D022 titanium trialuminide by DFT (r2SCAN) => in-plane ρ_0 × λ (⊥ c) 13.95 10⁻¹⁶ Ω m², ρ_0λ along c 15.22 10⁻¹⁶ Ω m²
GaB₂N₂P [I4̄m2] by DFT-PBEsol => v_t (polycrystal) 6.132 km s⁻¹, elastic Debye temperature θ_D 949.5 K
bcc barium metal by optB86b-vdW => V/N 58.4 Å³ per atom; vs experiment: volume = 63.44 Å³/atom (300 K, diffraction)
calcite-type scandium orthoborate [R3̄c] by PET-OMAD-S (machine-learned potential) => bulk modulus B_0 167 GPa; vs experiment: bulk modulus = 166 GPa (synchrotron powder XRD in a diamond anvil cell at room temperature)
MgSr [Pm-3m] by DFT-PBEsol => average DOS within approximately ±0.2 eV of the Fermi level 0.873 states/eV per atom, average band velocity magnitude at E_F 4.663 10⁵ m/s, modulus of rigidity (Hill average) 13.34 GPa, VRH Young's modulus 33.08 GPa, elastic modulus C11 30.24 GPa, elastic modulus C12 16.74 GPa
wurtzite ZnO [P63mc] by hybrid DFT (HSE06) => calculated bandgap energy 2.52 eV; vs experiment: band gap = 3.4 eV (298 K)
rock salt rubidium chloride, 1 GPa by DFT-PBEsol => unit-cell edge length a 6.426 Å, density 3.026 g/cc, mean nearest-neighbor separation 3.213 Å, minimum first-shell coordination distance d_min of Rb 3.213 Å, maximum distance from Rb to its first-shell neighbors 3.213 Å, volume strain ε_V -5.197 %; vs experiment: RbCl (Fm-3m) at ambient pressure: a = 6.58 Å; RbCl (cubic, Fm-3m) at ambient pressure: density = 2.8 g/cm³ (given as specific gravity)
Zn₂SSe [P4̄m2] by DFT-PBEsol => V/N 20.7 Å³ per atom